First-principles data

Si5Ge11 [P3m1] by PET-OMat-S (machine-learned potential) → volume 22.6 Å³/atom
ScAlN2 [R-3m, no. 166] by PBEsol → volume 9.7 Å³/atom
SbSBr [Pnma] by LDA → volume 24.7 Å³/atom; vs experiment: volume = 26.75 Å³/atom (diffraction)
SrPbSn2O6 [Amm2, no. 38] by vdW-DF → volume 15.0 Å³/atom